First-principles data

Q: What does DFT-PBE give for tetragonal CoCuNb2 (space group No. 123) (-3% uniaxial strain parallel to [110])?
A: The atomic volume is 14.6 Å3/atom.

Task: estimate the DFT-PBEsol result for rhombohedral Li3K3PAs (space group No. 160) (-0.8% equibiaxial strain in (0001)).
Answer: atomic volume 26.5 Å3/atom

Task: estimate the revPBE result for orthorhombic SnGaLu (space group No. 74).
Answer: ΔE_f -0.28 eV/atom

Task: estimate the DFT-PBEsol result for trigonal WSi2C3 (space group No. 156).
Answer: near-Fermi-level density of states (DOS, window half-width ≈ 0.4 eV) 0.264 states/eV per atom

Q: What does PBE+U give for monoclinic MoGdO4F (space group No. 14)?
A: The net spin moment is 1.00 μB per atom.

Task: estimate the r2SCAN+rVV10 result for Pb5C4Ge (space group R3m).
Answer: near-Fermi-level density of states (DOS, window half-width ≈ 0.2 eV) 0.183 states/eV per atom

Task: estimate the DFT (LDA) result for trigonal ordered MoS0.5Te1.5 (space group No. 156) (-1% equibiaxial strain in (0001)).
Answer: harmonic mean of the directional hole effective masses 1.290 m0

Q: What does PBE0 give for rock-salt lithium chloride (space group No. 225) (at 1.5 GPa)?
A: The theoretical lowest direct bandgap is 8.809 eV.
Experiment gives LiCl (rock-salt, Fm-3m) at ambient pressure a band gap of 9.5 eV (approximate).

Task: estimate the DFT-PBEsol result for rhombohedral SnAl2BaO6 (space group No. 155).
Answer: atomic volume 11.0 Å3/atom

Task: estimate the RPBE result for orthorhombic SbTaCl8 (space group No. 65) (at 1 GPa).
Answer: theoretical lowest direct bandgap 1.171 eV

Q: What does rSCAN give for trigonal Sn6Cu5Pd (space group No. 164)?
A: The near-Fermi-level density of states (DOS, window half-width ≈ 0.4 eV) is 0.319 states/eV per atom.

Q: What does DFT-r2SCAN give for tetragonal Zr2BaPbO6 (space group No. 123) (-1% uniaxial strain parallel to [100])?
A: The E_strain is 1.412 meV/atom and the σ_uniaxial (tensile > 0) is -2.915 GPa.

Task: estimate the DFT-r2SCAN result for orthorhombic GaAu (space group No. 62).
Answer: a-axis lattice constant 6.087 angstrom, lattice parameter b 3.665 angstrom, c-axis lattice parameter 6.360 angstrom, ρ 12.48 g/cm3 and average nearest-neighbor distance 2.601 angstrom
When it is measured, a = 6.267, b = 3.421, c = 6.397 Å (diffraction, on the paper's own axes).

Task: estimate the GFN1-xTB (tight binding) result for orthorhombic InGa2P2As (space group No. 44) (-2.4% uniaxial strain parallel to [100]).
Answer: E_strain 4.035 meV/atom and σ_uniaxial (tensile > 0) -2.307 GPa

Q: What does TPSS give for In5Al2P5Sb2 (space group R3m) (remark: doubtful: it includes the strain energy of another functional's geometry)?
A: The ΔE_f is -0.19 eV/atom.

Task: estimate the PET-MAD-S 1.6 (machine-learned potential) result for Au2I3 (space group R-3c).
Answer: ΔE_f -0.05 eV/atom

Task: estimate the DFT (LDA) result for tetragonal Sn3CuO4 (space group No. 123).
Answer: near-Fermi-level density of states (DOS, window half-width ≈ 0.2 eV) 0.504 states/eV per atom and maximum local spin moment 0.001 μ_B

Q: What does DFT-r2SCAN give for rhombohedral GaCu2Sr (space group No. 166) (+1% uniaxial strain parallel to [0001])?
A: The atomic volume is 20.9 Å3/atom.
In experiments on unstrained GaCu2Sr (R-3m), the volume is 20.96 Å³/atom (diffraction).

Q: What does DFT-PBEsol give for tetragonal NiCoSi4 (space group No. 123)?
A: The near-Fermi-level density of states (DOS, window half-width ≈ 0.2 eV) is 0.186 states/eV per atom.

Task: estimate the revPBE+D3(BJ) result for CsBaSb4 (space group Pm).
Answer: theoretical band gap 0.00 eV

Q: What does DFT-r2SCAN give for K2NiF4-type potassium tetrafluoromanganate(II) (uniaxial [110] strain of +1.5%, laterally clamped)?
A: The net spin moment is 0.00 μB per atom.

Q: What does WC give for HfZr2TiO8 (space group I-4) (remark: doubtful: it includes the strain energy of another functional's geometry)?
A: The ΔE_f is -3.50 eV/atom.

Q: What does DFT-PBE give for monoclinic Ga3AlIn4N7Sb (space group No. 6)?
A: The near-Fermi-level density of states (DOS, window half-width ≈ 0.4 eV) is 0.075 states/eV per atom.

Q: What does PET-OMat-S+D3(BJ) (machine-learned potential) give for orthorhombic lithium metagermanate (Li2GeO3) (space group No. 36) (-0.5% equibiaxial strain in (010))?
A: The lowest zone-center optical phonon frequency (negative if imaginary) is 146.6 1/cm.

Q: What does DFT-r2SCAN give for monoclinic lutetium tantalate (LuTaO4) (space group No. 7)?
A: The ρ is 9.527 g/cm3, the average nearest-neighbor distance is 1.958 angstrom, the a-axis lattice constant is 5.178 angstrom, the lattice parameter b is 5.109 angstrom, the c-axis lattice parameter is 5.556 angstrom and the interaxial angle β in the conventional cell is 95.17 deg.
As measured, LuTaO4 (phase not stated) has a density of 9.75 g/cm³.

Q: What does AM05 give for tetragonal Ti2ZrHfO8 (space group No. 115) (-2.4% (110) biaxial strain, out-of-plane dimension fixed)?
A: The E_strain is 18.18 meV/atom and the mean in-plane stress σ_∥ (positive = tensile) is -10.06 GPa.

Task: estimate the DFT-PBE result for tetragonal ZnCu2Ni (space group No. 123) (at 3 GPa).
Answer: near-Fermi-level density of states (DOS, window half-width ≈ 0.2 eV) 0.274 states/eV per atom and mean Fermi velocity ⟨v_F⟩ 6.416 10⁵ m/s

Task: estimate the DFT-r2SCAN result for orthorhombic Al4PAs2Sb (space group No. 25).
Answer: theoretical band gap 1.00 eV

Task: estimate the DFT-PBEsol result for Ba2ZrSnO6 (space group P4/mmm).
Answer: atomic volume 14.4 Å3/atom

Task: estimate the DFT-PBEsol result for hexagonal indium (In) (space group No. 194) (remark: without LO-TO splitting).
Answer: highest-frequency Γ mode without LO–TO splitting 118 1/cm

Q: What does PET-MAD-S 1.6+D3(BJ) (machine-learned potential) give for trigonal Au6Cs4S5 (space group No. 157) (+3% equibiaxial strain in (0001))?
A: The atomic volume is 32.2 Å3/atom.
When unstrained Au6Cs4S5 (P31m) is measured, the volume is 32.04 Å³/atom (diffraction).

Q: What does DFT-PBEsol give for a two-dimensional crystal of V2Sn3O8 (+1.2% in-plane biaxial strain)?
A: The harmonic mean of the directional hole effective masses is 1.361 m0.